Compound	Space group	System	Method	Remark	Result	experimental value
Zn2Al5	#12	(001)-plane biaxial strain: -3%	r²SCAN	-	longest Al–neighbour distance in the first coordination sphere 2.884 Å; ε_zz (z normal to the (001) plane) 4.620 %	-
β-antimony dioxide	#15	-3% strain applied along the [100] axis	PET-OMAD-S+D3(BJ) (machine-learned potential)	-	cell volume per atom 12 A^3/atom	unstrained SbO2 (C2/c): volume 12.66 Å³/atom (diffraction)
SnCdO2	#99	constrained to the SnZnO2 lattice	LDA	-	calculated bandgap energy 0.4 eV	-
WMo3N4	P63mc	-	r2SCAN+SOC	-	cell volume per atom 10 A^3/atom	-
LiAuGa2	Fm-3m	-	PBEsol	-	cell volume per atom 16 A^3/atom	-
Fe6Al2SnSi3	#156	-	PBE	-	near-Fermi-level density of states (DOS, window half-width ≈ 0.4 eV) 0.654 states/eV per atom; spin polarisation in the vicinity of the Fermi level -55.76 %; maximum spin magnetic moment on a single atom 1.499 Bohr magnetons	-
SiO2	P6222	+1.5% shear strain between [1-100] and [11-20]	PBEsol	-	calculated bandgap energy 5.6 eV	unstrained SiO2 (amorphous, fused silica): band gap 9.0 eV (298 K)
Heusler TiRu2Al	#225	-	SevenNet-l3i5 (machine-learned potential)	-	formation energy from the elements -0.8 eV atom⁻¹	-
La2ScTi	#25	-	SCAN	doubtful: it includes the strain energy of another functional's geometry	formation energy from the elements 0.3 eV atom⁻¹	-
MgZnSe2	P3m1	-	vdW-DF-cx	-	directionally averaged hole effective mass (harmonic mean) 0.366 m_e; modulus of rigidity (Hill average) 16.94 GPa; Young's modulus (Voigt–Reuss–Hill average) 45.78 GPa; elastic constant C11 76.80 GPa; elastic constant C12 40.35 GPa	-
CuSiSb2	#123	-	rSCAN	-	cell volume per atom 20 A^3/atom	-
B3NSb2	#156	-	revTPSS	doubtful: it includes the strain energy of another functional's geometry	formation energy from the elements 0.8 eV atom⁻¹	-
Pt6TiSi2	#189	-	PBEsol	-	volumetric mass density 15.90 g cm⁻³; mean nearest-neighbour distance 2.457 Å; lattice constant a 6.838 Å; cell length c 3.288 Å; avg. NN distance at the Ti site (9 neighbors) 2.584 Å	-
PdCo2F6	Cmce	-	r²SCAN	-	maximum spin magnetic moment on a single atom 2.750 Bohr magnetons	-
MgHgBi	#216	-	PBE	doubtful	mean Fermi speed 7.842 10⁵ m/s	-
LiCaGaAs2	#156	(0001)-plane biaxial strain: -1.2%	SevenNet-l3i5+D3(BJ) (machine-learned potential)	-	cell volume per atom 20 A^3/atom	-
GaAl4P3As2	Imm2	+1% biaxial strain in the (001) plane	PBE	-	cell volume per atom 22 A^3/atom	-
lanthanum orthoarsenate	#36	-	SevenNet-l3i5 (machine-learned potential)	without LO-TO splitting	highest optical phonon frequency at Γ 763 cm^-1	-
ordered Hf0.5Zr0.5S2	-	ultrathin sheet, +3% in-plane biaxial strain	PBEsol	-	ionization potential 6.6 eV	-
ordered PtSi0.75Ge0.25	#6	(001)-plane biaxial strain: +3%	PET-OMAD-S (machine-learned potential)	-	cell volume per atom 16 A^3/atom	-
NbW2MoSi8	#10	-	r²SCAN	-	avg. NN distance at the Nb site (10 neighbors) 2.637 Å	-
indium(II) sulfide	#140	+0.75% strain applied along the [001] axis	SevenNet-0 (machine-learned potential)	-	cell volume per atom 26 A^3/atom	unstrained InS (Pnnm): volume 23.29 Å³/atom (diffraction)
Bi2FeAlO6	#25	(001)-plane biaxial strain: -1%	rev-vdW-DF2	not the ground state	maximum spin magnetic moment on a single atom 3.892 Bohr magnetons; energy relative to the unstrained structure 2.215 meV per atom; mean in-plane stress (negative in compression) -2.654 GPa	-
ordered Hf0.5Zr0.5C	#123	-2.4% strain applied along the [001] axis	PBEsol	-	lowest q = 0 optical phonon frequency ν_opt (minus sign if imaginary) 194.3 cm^-1	-
Hf3ZrSe4Te4	-	ultrathin sheet, +1.5% in-plane biaxial strain	HSE06	-	calculated min. direct gap 0.537 eV	-
disilver selenide	#225	(001)-plane biaxial strain: -1.2%	PBE+D3(BJ)	-	energy relative to the unstrained structure 0.062 meV per atom; mean in-plane stress (negative in compression) -0.052 GPa	-
Ba3TaTi2O9	#123	-4.5% strain applied along the [100] axis	PBEsol	-	magnetic moment per atom 0.0 μB per atom	-
PtHgIn	#156	P3m1 chemical order, 67% hetero-pairs	LAK	-	near-Fermi-level density of states (DOS, window half-width ≈ 0.4 eV) 0.359 states/eV per atom	-
Mg3SeTe2	#119	-	PBEsol	-	lowest q = 0 optical phonon frequency ν_opt (minus sign if imaginary) 45.79 cm^-1; mean electronic dielectric constant ε_∞ 5.397; long-wavelength index of refraction (isotropic average) 2.323; optical birefringence (extraordinary minus ordinary) 0.004	-
Pt4InGa	P-6m2	on the lattice of Ni4InGa	PBE	-	calculated bandgap energy 0.0 eV	-
GeSi9	I-4m2	-	PET-OMAD-S (machine-learned potential)	-	elastic constant C44 61.38 GPa	-
AlB7P8	#25	-	r2SCAN+D3(BJ)	-	formation energy from the elements 0.1 eV atom⁻¹	-